Calculated properties

Be4TaCr in P63/mmc was studied in GGA-PBE, where its volume equals 10 Å³ per atom.
Mg3Ag2Te4 in P-43m, No. 215 was studied in GGA-PBEsol, where its volume equals 30 Å³ per atom.
Within LDA, tetragonal SiS2 (-4.5% uniaxial strain along [100]) is found to have a volume of 20 Å³ per atom. In experiments on unstrained SiS2 (I-42d), the volume is 21.34 Å³/atom (diffraction).
Ge7C in Amm2, No. 38 was studied in GFN1-xTB (tight binding), where its volume equals 21 Å³ per atom.
Within GGA-PBE, Mn2HF in P-4m2 is found to have a volume of 11 Å³ per atom.
Cd2HgF6 in Immm, No. 71 was studied in SevenNet-0+D3(BJ) (machine-learned potential), where its volume equals 14 Å³ per atom.
Within r²SCAN, W2Mo2Ru3Rh in Pm, No. 6 (-2.4% uniaxial strain along [100]) is found to have a volume of 15 Å³ per atom.
Within GGA-PBEsol, GeBiSbSe4 in I-4m2, No. 119 is found to have a volume of 26 Å³ per atom.
Lu2YAlO6 in I4/m, No. 87 was studied in MACE-MPA-0 (machine-learned potential), where its volume equals 12 Å³ per atom.
Within GGA-PBE, Na2Te in Fm-3m, No. 225 (+0.8% uniaxial strain along [111]) is found to have a volume of 33 Å³ per atom. Experimentally, unstrained Na2Te (Fm-3m) has a volume of 32.42 Å³/atom (diffraction).
trigonal Se in P3_121, No. 152 was studied in LDA (remark: doubtful: it relaxed to a cell whose proportions differ from the given one's by over 8%), where its volume equals 23 Å³ per atom. Experiment gives it a volume of 27.10 Å³/atom (diffraction).
Within GGA-PBE, Pb3GeSn2 in Imm2, No. 44 is found to have a volume of 38 Å³ per atom.
Within LDA, BaPbZr2O6 in Pmm2 (+1.5% biaxial strain in the (001) plane) is found to have a volume of 14 Å³ per atom.
Within SevenNet-l3i5 (machine-learned potential), CoCuSn8 in C222, No. 21 is found to have a volume of 24 Å³ per atom.
CuAu-ordered GaP0.5As0.5 was studied in GGA-PBEsol, where its volume equals 21 Å³ per atom.
Si2GeO6 in C222 was studied in PET-MAD-S 1.6 (machine-learned potential), where its volume equals 15 Å³ per atom.
Within LDA, ordered Mg0.5Zn0.5Se in Fd-3m, No. 227 is found to have a volume of 19 Å³ per atom.
Within GGA-PBEsol, δ3-MoN (+1.5% uniaxial strain along [0001]) is found to have a volume of 10 Å³ per atom. Experiment gives unstrained MoN (P63mc) a volume of 10.01 Å³/atom (diffraction).
Ru3Co in R-3m was studied in PET-OMat-S (machine-learned potential), where its volume equals 13 Å³ per atom.
Within PBE+D3(BJ), ordered CrS0.5Se0.5 in P4mm, No. 99 is found to have a volume of 17 Å³ per atom.
L12 PtCu3 was studied in GGA-PBE, where its volume equals 13 Å³ per atom.
Ag2H2PCl in Amm2, No. 38 (at 12 GPa) was studied in LDA, where its volume equals 12 Å³ per atom.
Within r2SCAN+rVV10, alpha-SnO in P4/nmm is found to have a volume of 17 Å³ per atom. As measured, SnO (P4/nmm) has a volume of 17.48 Å³/atom (diffraction).
Within GGA-PBEsol, BaTiO3 in Amm2, No. 38 (-1.5% uniaxial strain along [010]) is found to have a volume of 13 Å³ per atom. Experimentally, unstrained BaTiO3 (Amm2) has a volume of 12.85 Å³/atom (diffraction).